Calculated properties

Within PET-OMAD-S (machine-learned potential), Ti₃S (Cmcm, #63) is found to have a volume per atom of 14.6 Å^3/atom.
Within SCAN, RhCr₂ (Fd3̄m, #227) is found to have a D(E) averaged from about 0.4 eV below to about 0.4 eV above EF of 0.797 states/eV per atom.
Bi₂Cd₂NaK (P3̄m1, #164) was studied in PET-OMAD-S (machine-learned potential), where its volume per atom equals 30.7 Å^3/atom.
Within r²SCAN, PtPdB (Pmn2₁, #31) (1 + 1 superlattice) is found to have a formation enthalpy of -0.31 eV atom⁻¹.
MnCr (Pm-3m) (1 + 1 superlattice) was studied in r²SCAN (remark: doubtful), where its theoretical density equals 6.266 g/cm^3, its mean nearest-neighbour (NN) spacing equals 2.640 angstrom, its lattice parameter a equals 3.049 angstrom, its average distance d_avg from Cr to the 8 nearest atoms equals 2.640 angstrom and its average distance d_avg from Mn to the 8 nearest atoms equals 2.640 angstrom.
Within HSE06, Ba2Co3Rh3Pb4 (P6/mmm) (1 + 1 superlattice) (remark: doubtful) is found to have a D(E) averaged from about 0.4 eV below to about 0.4 eV above EF of 0.486 states/eV per atom, a near-EF spin polarization of -9.78 % and a largest on-site spin moment of 2.071 μB.
Within r²SCAN, Ni₃Ir₃ZrHf (Pmmm, #47) (2 + 2 superlattice) is found to have a theoretical density of 14.93 g/cm^3, a mean nearest-neighbour (NN) spacing of 2.693 angstrom, a lattice parameter a of 3.862 angstrom, a b-axis length of 3.888 angstrom, a lattice constant c of 15.14 angstrom and an average distance d_avg from Hf to the 12 nearest atoms of 2.712 angstrom.
Within r²SCAN, AgAu6In (P-6m2) is found to have a theoretical density of 16.27 g/cm^3, a mean nearest-neighbour (NN) spacing of 2.919 angstrom, a lattice parameter a of 5.856 angstrom, a lattice constant c of 4.827 angstrom and an average distance d_avg from Au to the 12 nearest atoms of 2.937 angstrom.
CuSF (C2/m) was studied in r2SCAN+D3(BJ)-ATM, where its formation enthalpy equals -0.81 eV atom⁻¹.
Within LDA, Fe2In (P-3m1) is found to have a volume per atom of 13.5 Å^3/atom.
Experimentally, NbKO3 (orthorhombic perovskite, Amm2) has a formation enthalpy of -1336 kJ/mol (powder, 298 K, oxide melt solution calorimetry with thermochemical cycle). cubic NbKO₃ was studied in PBEsol, where its formation enthalpy equals -2.62 eV atom⁻¹.
Nb₄C₃ (R3̄m, #166) was studied in PET-OMAD-S (machine-learned potential), where its volume per atom equals 12.3 Å^3/atom.
HgZnCdMgSe₄ (Pm, #6) (2 + 2 superlattice) was studied in HSE06, where its electron effective mass m* equals 0.12 m_0.
Co₂RuFeSc₈ (P422, #89) (1 + 1 superlattice) was studied in r²SCAN, where its computed band gap Eg equals 0.00 eV.
NiTa (Pmma, #51) was studied in r²SCAN, where its theoretical density equals 14.16 g/cm^3, its mean nearest-neighbour (NN) spacing equals 2.602 angstrom, its lattice parameter a equals 4.411 angstrom, its b-axis length equals 2.725 angstrom, its lattice constant c equals 4.676 angstrom and its average distance d_avg from Ni to the 12 nearest atoms equals 2.700 angstrom.
Within r²SCAN, Zn₂MgCaO₂S₂ (P3m1, #156) (1 + 1 superlattice) is found to have a reciprocal of the direction-averaged inverse hole effective mass of 0.542 m_0.
FeMo₂Mn₂ (P4/m, #83) (1 + 1 superlattice) was studied in SevenNet-l3i5 (machine-learned potential), where its formation enthalpy equals 0.04 eV atom⁻¹.
Within PET-MAD-S 1.6 (machine-learned potential), AgAu₄Ta (P4/mmm, #123) is found to have a B0 of 127 GPa.
Within RPA@r2SCAN, Al₂AuKO₄ (P6̄m2, #187) (1 + 1 superlattice) is found to have a formation enthalpy of -2.25 eV atom⁻¹.
Within PBEsol, RhAlK₂SeS₃ (Cm, #8) (1 + 1 superlattice) is found to have a total (electronic + ionic) dielectric constant of 11.5.
Within EAM (force field), NiCo₃ (P4/mmm, #123) is found to have a volume per atom of 11.1 Å^3/atom.
Within r²SCAN, InCdSr₄Si₂ (Pmm2, #25) (1 + 1 superlattice) is found to have a theoretical density of 4.115 g/cm^3, a mean nearest-neighbour (NN) spacing of 3.064 angstrom, a lattice parameter a of 4.488 angstrom, a b-axis length of 4.749 angstrom, a lattice constant c of 12.00 angstrom and an average distance d_avg from In to the 2 nearest atoms of 2.767 angstrom.
ZnCdS2 (P4/nmm) (2 + 2 superlattice) was studied in PBEsol, where its D(E) averaged from about 0.4 eV below to about 0.4 eV above EF equals 0.284 states/eV per atom.
Ti₂Fe₄SiGe (P4/mmm, #123) (3 + 3 superlattice) was studied in r²SCAN, where its volume per atom equals 11.5 Å^3/atom.